crystal  space group  system  theory  result  experiment
ZrNb₂N₃ (zirconium niobium nitride)  Immm, #71  biaxially strained by -1.2% in the (100) plane  PET-OMat-S (machine-learned potential)  atomic volume 11 A^3/atom  -
Hf₂NiCu intermetallic  Amm2, #38  biaxially strained by -0.5% in the (001) plane  GGA-PBEsol  average DOS within approximately ±0.2 eV of the Fermi level 0.972 states/eV per atom; mean Fermi velocity ⟨v_F⟩ 2.193 10⁵ m/s; E(ε) − E(0) 0.743 meV atom⁻¹  -
Ba₂O₆TeZn  Fm3̄m, #225  biaxially strained by -2% in the (001) plane  HSE06@PBE  calculated energy gap 2.5 eV  unstrained Ba2O6TeZn (12-layer polytype, R-3m): band gap = 3.52 eV (powder, UV-visible absorption)
Sr2WReO6  Fm-3m  -  GGA-PBEsol  average DOS within approximately ±0.2 eV of the Fermi level 0.301 states/eV per atom  -